DFT results

Cu$_2$InBSe$_4$ in Aem2 by optPBE-vdW (remark: doubtful: it includes the strain energy of another functional's geometry) → E$_{form}$ -0.21 eV per atom
Cs$_2$TlCl$_5$ in I4mm, under uniaxial strain of +1.5% in the [110] direction by WC → hole effective mass (harmonic mean over directions) 2.510 m_e
CoN$_2$ in P2$_1$/c, in the IrN$_2$ lattice by BLYP → net spin moment 0.24 μB/atom
PdCo$_3$GeSi$_3$ in R3, at 10 GPa by hybrid DFT (HSE06) → DOS near E$_F$ (about ±0.2 eV) 0.291 states/eV per atom
C$_7$H$_9$NO$_2$S in P1, at 2 GPa by r2SCAN+D3(BJ) (remark: doubtful: the cell isn't fully relaxed) → electron band mass 1.83 m_e
FeSbO$_4$ in I4$_1$md, magnetic ordering: ferromagnetic by DFT (r2SCAN) → E$_{form}$ -1.57 eV per atom
MoMn$_3$Se$_4$ in P$\bar{4}$3m by DFT (r2SCAN) (remark: doubtful) → crystallographic density D$_x$ 4.893 g/cc, mean nearest-neighbour distance 2.516 angstrom, a 5.806 angstrom, mean distance between the selenium site and the 4 closest atoms 2.517 angstrom
RbPuCO$_5$ in P6$_3$/mmc by DFT (PBEsol) → lowest Γ-point phonon frequency excluding acoustic modes (imaginary reported as negative) 39.53 cm⁻¹
In$_2$Al$_4$PSb$_5$ in Cm, ε$_{biax}$ = -3.6% in the (001) plane by hybrid DFT (HSE06) → computed minimum direct band gap 1.027 eV, mean in-plane stress (negative in compression) -4.846 GPa
UCoGa$_5$ in P4/mmm, ε$_{biax}$ = +0.5% in the (001) plane by hybrid DFT (HSE06) → V/N 16.7 Å^3/atom; vs expt.: unstrained UCoGa5 (P4/mmm): volume 17.21 Å³/atom (diffraction)
BaAg2As2 in I4/mmm by LAK → DOS near E$_F$ (about ±0.2 eV) 0.299 states/eV per atom
C$_4$H$_{12}$CuN$_2$O$_4$ in P2$_1$/c, at 0.5 GPa by r2SCAN+D3(BJ) (remark: doubtful: two programs disagree under rVV10) → hole effective mass (harmonic mean over directions) 4.884 m_e
In$_3$GaTeSe$_3$ in Pm, ordered Pm structure with 28% unlike-atom pairs by r2SCAN+D3(BJ) (remark: doubtful: it includes the strain energy of another functional's geometry) → energy relative to the Pm ordering with 39% unlike pairs -0.123 meV per atom
SnO$_2$ in Fd$\bar{3}$m, under uniaxial strain of -3.6% in the [110] direction by DFT (r2SCAN) → computed energy band gap 2.57 eV; vs expt.: unstrained SnO2 (P42/mnm): band gap 3.6 eV (bulk)
B$_6$As$_5$Sb in Pm, ε$_{biax}$ = -1% in the (100) plane by hybrid DFT (HSE06) → computed energy band gap 1.42 eV
Al$_3$Ga$_4$N$_4$As$_3$ in Imm2 by MACE-MPA-0 (machine-learned potential) (remark: doubtful: it relaxed to a cell whose proportions differ from the given one's by over 8%) → lowest Γ-point phonon frequency excluding acoustic modes (imaginary reported as negative) 43.33 cm⁻¹
Na$_2$HF in P4/mmm by hybrid DFT (HSE06) → E$_{form}$ -1.52 eV per atom
W$_2$PtCo$_2$Si$_4$ in P3m1 by DFT (PBEsol) → lowest Γ-point phonon frequency excluding acoustic modes (imaginary reported as negative) 57.39 cm⁻¹
Mn2Ni3 in I4/mmm by DFT (r2SCAN) (remark: not the ground state) → crystallographic density D$_x$ 7.904 g/cc, mean nearest-neighbour distance 2.488 angstrom, a 2.881 angstrom, c-axis lattice parameter 14.48 angstrom, mean distance between the nickel site and the 10 closest atoms 2.573 angstrom
HfMnCoPt in Pmmm, ε$_{biax}$ = +0.5% in the (001) plane by DFT (PBEsol) → a 3.679 angstrom, lattice parameter b 3.887 angstrom, c-axis lattice parameter 4.023 angstrom, crystallographic density D$_x$ 14.07 g/cc, mean nearest-neighbour distance 2.676 angstrom, shortest Mn–X distance (X in the first shell) 2.676 angstrom
Fe8Au in Immm, no spin by DFT (PBEsol) → computed energy band gap 0.00 eV
Sc$_4$ZnAuAg$_6$ in I4mm by DFT (PBEsol) → bulk modulus B$_0$ 107 GPa
RbSc$_5$Te$_4$Se$_4$ in Cm, ε$_{biax}$ = +1.2% in the (001) plane by DFT (r2SCAN) → computed energy band gap 0.95 eV
Mg$_3$Al$_2$P$_4$ in C2/c by PET-OMat-S (machine-learned potential) (remark: without LO-TO splitting) → highest-frequency Γ mode without LO–TO splitting 426 cm⁻¹